Crystal; Symmetry; System; Functional; Mean atomic volume [Å^3/atom]; measured
Ir7Sc4Ge6; Im-3m; -; PBE; 16.2; -
Mg4GeSi; P4/mmm; -; r2SCAN; 21.4; -
LiH4BO4; P2; -; r2SCAN+rVV10; 7.2; LiH4BO4 (Pbca): volume = 7.76 Å³/atom (120 K, diffraction)
Be2Hf; P6_3/mmc; -; r2SCAN; 12.7; -
Mg3Li2Te4; I-42m; no spin; r2SCAN+rVV10; 30.2; -
RhTeBr; P2/m; -; r2SCAN+rVV10; 23.9; -
MgBa3O4; Cmc2_1; -; r2SCAN; 19.8; -
Lu2Ir3Al; P63/mmc; no spin; r2SCAN; 17.1; -
SnAu3Ag; P2_1/m; no spin; r2SCAN; 18.6; -
CrLiF3; Cc; -; r2SCAN+U; 11.3; -
Sn2AuPd; P-3m1; -; r2SCAN; 21.3; -
MnCsO4; Pnma; -; r2SCAN+U; 19.1; volume = 19.32 Å³/atom (diffraction)
Rh2EuLa2Te2; R-3m; -; PBE; 29.3; -
LaNa3Br6; C2; -; r2SCAN+rVV10; 31.5; -
ZnTe; Pm-3n; -; r2SCAN+rVV10; 35.4; ZnTe (F-43m): volume = 28.08 Å³/atom (diffraction)
Rh3CdB; Pm-3m; -; r2SCAN; 13.9; -
RaB2O3F2; P31m; -; HSE06; 11.6; -
ReCr5B3; Ima2; -; r2SCAN; 9.7; -
Na2IrO6H6; P-1; -; r2SCAN+rVV10; 8.6; -
Mo3CsO8; P-3m1; -; HSE06; 20.1; -
Nb2FeS4; Cc; -; r2SCAN+rVV10; 17.1; -
Rh4LaAs3; P4/mmm; -; r2SCAN; 17.8; -
MnZnGe; P4/nmm; -; r2SCAN; 17.6; -
AlAg2BS4; P222_1; -; r2SCAN; 18.6; -